compound & space group & system & theory & remark & calculated VBM–CBM gap [eV] & lab value \\
\hline
K4ZnTe3 & Pmc21 & no spin & r2SCAN & - & 2.41 & - \\
Ge2BN3Cl2 & P321 & no spin & r2SCAN+rVV10 & - & 4.59 & - \\
orthorhombic Fe$_{3}$CoB$_{2}$ & Fmm2 & - & r2SCAN+rVV10 & - & 0.00 & - \\
monoclinic Y$_{2}$Pt$_{2}$Te$_{5}$ & C2/m & ISPIN = 1 & r2SCAN+rVV10 & - & 0.00 & - \\
orthorhombic BaMgP$_{2}$ & Pnma & - & HSE06 & - & 0.80 & - \\
monoclinic Sc$_{2}$Ti$_{2}$O$_{7}$ & C2/m & - & GW (G0W0@r2SCAN) & - & 6.03 & - \\
tetragonal LiFe$_{3}$PdGa$_{3}$Al$_{2}$ & P4/nmm & - & PBEsol & - & 0.00 & - \\
orthorhombic Be$_{10}$Si$_{3}$O$_{16}$ & Pmn2$_{1}$ & - & HSE06 & - & 8.30 & - \\
tetragonal GaVO$_{4}$ & I$\bar{4}$ & - & HSE06 & - & 4.99 & - \\
Ni6TeO6F6 & R-3 & - & r2SCAN & - & 2.12 & - \\
orthorhombic CaZnS$_{2}$ & Cmc2$_{1}$ & - & HSE06 & - & 3.46 & - \\
trigonal NdHfAl$_{2}$ & P$\bar{3}$m1 & - & r2SCAN & 4f levels left out & 0.00 & - \\
mullite-type Bi$_{2}$Fe$_{4}$O$_{9}$ & - & - & r2SCAN+U & - & 2.60 & band gap = 2.1 eV (approximate value) \\
monoclinic Zr$_{2}$WO$_{7}$ & P2$_{1}$/c & - & r2SCAN+rVV10 & - & 3.62 & - \\
monoclinic NaC$_{4}$O$_{3}$N$_{2}$H$_{4}$Br & C2/c & - & HSE06 & - & 4.44 & - \\
tetragonal Co$_{2}$IrAl$_{4}$ & I4/mmm & - & r2SCAN & - & 0.00 & - \\
double perovskite Sr$_{2}$MnMoO$_{6}$ & P2$_{1}$/c & - & r2SCAN & - & 0.61 & - \\
hexagonal Na$_{2}$Mg$_{6}$(CO$_{3}$)$_{7}$ & P$\bar{6}$2c & - & HSE06 & - & 6.70 & - \\
hexagonal LiBaAs & P$\bar{6}$m2 & - & r2SCAN+rVV10 & - & 0.95 & - \\
monoclinic BiTi$_{2}$O$_{5}$ & C2/m & - & r2SCAN+U+rVV10 & - & 0.30 & - \\
Cu3(AsO4)2 & P-1 & - & r2SCAN+U & - & 2.18 & - \\
ThOTe & P4/nmm & - & HSE06 & - & 0.89 & optical gap = 1.45 eV (at an unstated temperature, by optical absorption, on a single crystal) \\
rhombohedral SrC$_{2}$ & R$\bar{3}$m & - & HSE06 & - & 2.95 & - \\
Nb5B3 & Cmmm & - & r2SCAN & - & 0.00 & - \\